Ge$_{2}$SbAsTe$_{5}$ (space group #156), -0.5% biaxial strain parallel to (0001) / rev-vdW-DF2 / lattice parameter a: 4.191 Å / lattice constant c: 16.98 Å / density: 6.300 g/cm3 / ⟨d$_{NN}$⟩: 2.951 Å / d$_{min}$(Ge–first shell): 2.956 Å / maximum first-shell Ge–neighbour separation r$_{max}$: 3.004 Å
ordered In$_{0.5}$GaAl$_{0.5}$O$_{3}$ (space group #8), -1.6% biaxial strain parallel to (001) / PBE+D4 / effective mass of electrons: 0.23 m₀
WSeTe, nanosheet / LDA / electron affinity: 3.67 eV
TbMnGe$_{2}$ (space group #71) / PBE / E$_{f}$: -0.44 eV per atom
Fe (space group #139) / PBEsol / average DOS within approximately ±0.4 eV of the Fermi level: 1.328 states/eV per atom / largest single-site spin moment (m$_{max}$): 1.258 μ_B; vs expt.: Fe (γ, Fm-3m): ordered moment = 0.7 μB (for Fe, neutron diffraction)
ScZrPt$_{4}$ (space group #216) / r2SCAN (remark: doubtful: it includes the strain energy of another functional's geometry) / E$_{f}$: -0.94 eV per atom
HfCrN$_{2}$ (space group #187) / PBEsol / V/N: 10.0 Å³ per atom
LaCu$_{2}$ (space group #191), under 3 GPa pressure / LDA+SOC / calculated electronic band gap: 0.00 eV
BaTi2HfO6 (space group P4/mmm) / PET-OMat-S (machine-learned potential) / Hill-averaged shear modulus G$_{H}$: 27.95 GPa / Young's modulus E in the Hill approximation: 79.41 GPa / elastic modulus C$_{11}$: 269.7 GPa / elastic modulus C$_{12}$: 139.9 GPa / elastic modulus C$_{13}$: 88.99 GPa / elastic modulus C$_{33}$: 320.1 GPa
FeSi-type PtAl, under 3 GPa pressure / r2SCAN / calculated electronic band gap: 0.00 eV; vs expt.: PtAl (P213) at ambient pressure: band gap = 0 eV (a metal, no gap)
B$_{2}$NP (space group #156), +0.5% [1$\bar{1}$00] uniaxial strain / PBEsol (remark: doubtful: the gap is so narrow that the bands may be crossed or inverted) / calculated electronic band gap: 0.12 eV
Zn2NiH4 (space group Cmmm) / PET-OMat-S (machine-learned potential) / E$_{f}$: 0.14 eV per atom
Pt (space group Fm-3m) / EAM (force field) / V/N: 15.1 Å³ per atom; vs expt.: volume = 15.09 Å³/atom (diffraction)
FeCoPd (space group P3m1), +1% uniaxial strain along [0001] / PBEsol / average Poisson strain: -0.394 %
HfWN2 (space group P-6m2) / PBEsol / V/N: 10.6 Å³ per atom
VTaSe4 (space group P-6m2), -2% biaxial strain in the (0001) plane / PBE+D3(BJ) / net magnetic moment μ: 0.17 μB per atom
ordered Ge$_{0.75}$Si$_{0.25}$ (space group #186) / GFN1-xTB (tight binding) / V/N: 23.7 Å³ per atom
ordered LiTa$_{0.5}$Nb$_{0.5}$O$_{3}$ (space group #38), +3% biaxial strain parallel to (100) / PBE (remark: doubtful) / effective mass of electrons: 2.89 m₀
BiSe (space group #225), under 1 GPa pressure / GFN1-xTB (tight binding) / V/N: 25.9 Å³ per atom; vs expt.: BiSe (Fm-3m) at ambient pressure: volume = 26.87 Å³/atom (diffraction)
ordered Sn$_{0.5}$Si$_{0.5}$O$_{2}$ (space group #164) / MACE-MPA-0 (machine-learned potential) (remark: without LO-TO splitting) / highest Γ-point phonon frequency: 1087 cm-1
ScLiF$_{4}$ (space group #166) / PW91 (remark: doubtful: it includes the strain energy of another functional's geometry) / E$_{f}$: -3.54 eV per atom
rock-salt NbN / PBE / V/N: 10.8 Å³ per atom; vs expt.: volume = 10.57 Å³/atom (diffraction)
ordered Sr$_{0.5}$Ca$_{0.5}$ZrO$_{3}$ (space group #121) / vdW-DF-C09 / harmonic average of the effective mass of holes over crystal directions: 0.946 m₀
Cu$_{2}$Cd$_{5}$ (space group #194), -0.75% [0001] uniaxial strain / PBE+D3(BJ) / V/N: 17.9 Å³ per atom